DFT results

As2Cu3I2Ta in Cmm2; PBEsol; volume per atom: 23.9 Å³ per atom
AlAsGaSb in P3m1; LDA; volume per atom: 25.1 Å³ per atom
NaInClI in R3m, at 2 GPa; PBE; volume per atom: 30.4 Å³ per atom
Fe4Pt in I4/mmm; PBEsol; volume per atom: 12.1 Å³ per atom
Ba2LaSbO6 in Fm-3m; PBE; volume per atom: 16.7 Å³ per atom
BaNiO3-type BaS3Ti; LDA; volume per atom: 21.3 Å³ per atom; vs experimental value: volume 22.92 Å³/atom (diffraction)
double perovskite Cl6Cs2InNa, ε_biax = +1.6% in the (001) plane; PBEsol; volume per atom: 29.6 Å³ per atom
ScCdInO4 in R3m, at 2.5 GPa; SevenNet-0 (machine-learned potential); volume per atom: 14.0 Å³ per atom
Ge3Ni2Pd2Si in Pm, ε_biax = +3% in the (001) plane; PW91; volume per atom: 15.3 Å³ per atom
Cu2Se in Cmcm; PBE; volume per atom: 18.5 Å³ per atom; vs experimental value: Cu2Se (F-43m): volume 16.60 Å³/atom (diffraction)
PbZnF4 in Cmc21; PBEsol; volume per atom: 13.9 Å³ per atom
S5Se3VW3 in P3m1; rev-vdW-DF2; volume per atom: 18.7 Å³ per atom
rock-salt BiY in Fm-3m; PBEsol; volume per atom: 30.4 Å³ per atom
Mg2S3SeZn2 in Amm2, ε_biax = +1% in the (100) plane; PBE; volume per atom: 22.8 Å³ per atom
MoSi6W2 in C222; PBEsol; volume per atom: 13.3 Å³ per atom
Au2HfO4Pb in P-3m1; r2SCAN; volume per atom: 16.4 Å³ per atom